Computed values

DFT (PBEsol) gives hexagonal LiBeAs (P6_3mc) an elastic constant C13 of 25.09 GPa, an elastic constant C33 of 147.0 GPa, an elastic constant C44 of 64.67 GPa, a Poisson's ratio (Hill average) of 0.167, a longitudinal speed of sound in a polycrystal of 6.440 km/s and a transverse speed of sound in a polycrystal of 4.073 km/s.

PET-OMAD-S (machine-learned potential) gives rhombohedral ScIn2AlN4 (R-3m) (pressurized to 2 GPa) a volume of 11.0 Å³/atom.

DFT (PBEsol) gives monoclinic BaNb2O6 (barium metaniobate) (C2/m) (uniaxial [001] strain of -2.4%, laterally clamped) a calculated smallest direct gap of 3.478 eV. As measured, unstrained BaNb2O6 (C2221) has a band gap of 3.77 eV (powder, diffuse reflectance).

vdW-DF3-opt2 predicts that trigonal GaAlPN (P3m1) has a volume of 15.7 Å³/atom.

DFT (r2SCAN) gives rhombohedral CsCO3 (R-3c) (remark: doubtful) a lattice constant c of 22.88 Å.

DFT (r2SCAN) predicts that orthorhombic Zr3CN2 (Immm) has a volume of 12.4 Å³/atom.

DFT (r2SCAN) predicts that hexagonal Ti2PdN (P6_3/mmc) has a volume of 12.7 Å³/atom.

hybrid DFT (HSE06) predicts that Ag2ZnSnS4 (I-42m) (+0.5% biaxial strain in the (110) plane) has a lattice constant a of 5.518 Å, a lattice constant c of 12.28 Å, a density of 4.691 g/cm³, a mean distance to the nearest neighbour of 2.430 Å, a shortest distance from Ag to its first shell of neighbours of 2.570 Å and a longest distance from Ag to its first shell of neighbours of 2.574 Å. As measured, unstrained Ag2ZnSnS4 (pirquitasite, I-4) has a density of 4.822 g/cm³ (X-ray density, natural mineral). As measured, unstrained Ag2ZnSnS4 (pirquitasite, stannite type, I-42m) has a = 5.786, c = 10.829 Å.

DFT (PBEsol) gives hexagonal BaSi2 (barium disilicide) (P6_3mc) a volume of 25.7 Å³/atom. Experimentally, BaSi2 (P-3m1) has a volume of 25.20 Å³/atom (diffraction).

DFT (r2SCAN) predicts that hexagonal Ti4InSnC2 (P-6m2) has a calculated band gap of 0.00 eV.

hybrid DFT (HSE06) predicts that rhombohedral ZnPbF6 (R-3) (+3% uniaxial strain parallel to [1-100]) (remark: without LO-TO splitting) has a highest zone-center phonon of 584 cm-1.

B3LYP gives CdSc2O4 (P-42m) a bulk modulus of 80 GPa.

r²SCAN+SOC predicts that orthorhombic HfCoZn (Cmcm) (+1.5% uniaxial strain parallel to [100]) has a volume of 14.9 Å³/atom.

DFT (r2SCAN) gives rhombohedral RbZn2BO3Br2 (R32) (remark: doubtful: two programs disagree under PBEsol) a birefringence (extraordinary less ordinary index) of 0.036.

hybrid DFT (HSE06) gives Y3AgZn2 (P4/mmm) an elastic constant C33 of 97.85 GPa, an elastic constant C44 of 42.82 GPa, a Poisson's ratio (Hill average) of 0.267, a longitudinal speed of sound in a polycrystal of 4.288 km/s, a transverse speed of sound in a polycrystal of 2.417 km/s and an elastic Debye temperature of 279.7 K.

HSE06+D3 predicts that trigonal H2P2ZrO6 (P-3) (remark: doubtful) has a volume of 12.9 Å³/atom. When H2P2ZrO6 (P-3m1) is measured, the volume is 12.89 Å³/atom (diffraction).

MACE-MPA-0 (machine-learned potential) predicts that InB2AsSb2 (P3m1) (remark: without LO-TO splitting) has a highest zone-center phonon of 491 cm-1.

DFT-LDA predicts that tetragonal Al2CS (I-42d) has a calculated smallest direct gap of 1.518 eV.

rev-vdW-DF2 gives WMoS4 (P-6m2) (-3% uniaxial strain along [11-20], other dimensions held) a calculated band gap of 0.89 eV. Measurements on unstrained WMoS4 (alloy, P63/mmc) find a band gap of 1.4 eV (photoluminescence at ambient conditions).

r²SCAN+rVV10 gives rhombohedral Pb2Se3 (R-3m) a density of states within about 0.2 eV of the Fermi level of 0.529 states/eV per atom.

DFT (r2SCAN) gives RuPdNi2Si2 (P4mm) a resistivity at 300 K of 45.7 μΩ cm.

PET-OMat-S (machine-learned potential) predicts that YCuP2 (I-4m2) has a volume of 17.8 Å³/atom. Experimentally, YCuP2 (Cmme) has a volume of 17.13 Å³/atom (diffraction).

DFT (PBEsol) gives La2PdSn3 (Cm) a bulk modulus of 73 GPa.

DFT (r2SCAN) gives monoclinic MgGeP2O8 (C2/m) (+2% uniaxial strain parallel to [001]) a lowest optical phonon at the zone centre (negative if imaginary) of 136.5 cm⁻¹, a mean electronic relative permittivity of 2.884 and a long-wavelength refractive index (mean over directions) of 1.698.

DFT (PBEsol) predicts that tetragonal Ca4GeSe5 (I4) has a volume of 24.8 Å³/atom.

v2-sregTM gives trigonal PtTiTe3S (P3m1) (keeping the PtPdTe3S lattice) a magnetic moment of 0.05 μB/atom.

vdW-DF3-opt1 predicts that SrAuZn2Ga (I4mm) (remark: doubtful: it includes the strain energy of another functional's geometry) has a formation energy of -0.46 eV/atom.

SevenNet-l3i5 (machine-learned potential) predicts that tetragonal HfSb2 (hafnium diantimonide) (P4/nmm) has a volume of 24.5 Å³/atom. As measured, HfSb2 (Pnnm) has a volume of 24.00 Å³/atom (diffraction).

GAM gives CdTa2O6 (Imm2) a volume of 13.3 Å³/atom.

DFT (PBEsol) predicts that Gd2MnFe2 (Immm) has a calculated band gap of 0.00 eV.

DFT (PBEsol) gives triclinic AgZnVSO3 (P1) a volume of 16.4 Å³/atom.

v2-sregTM gives rhombohedral ScInAl2N4 (R-3m) (biaxial ε_∥ = -3.6%, (0001) plane) a calculated smallest direct gap of 2.178 eV.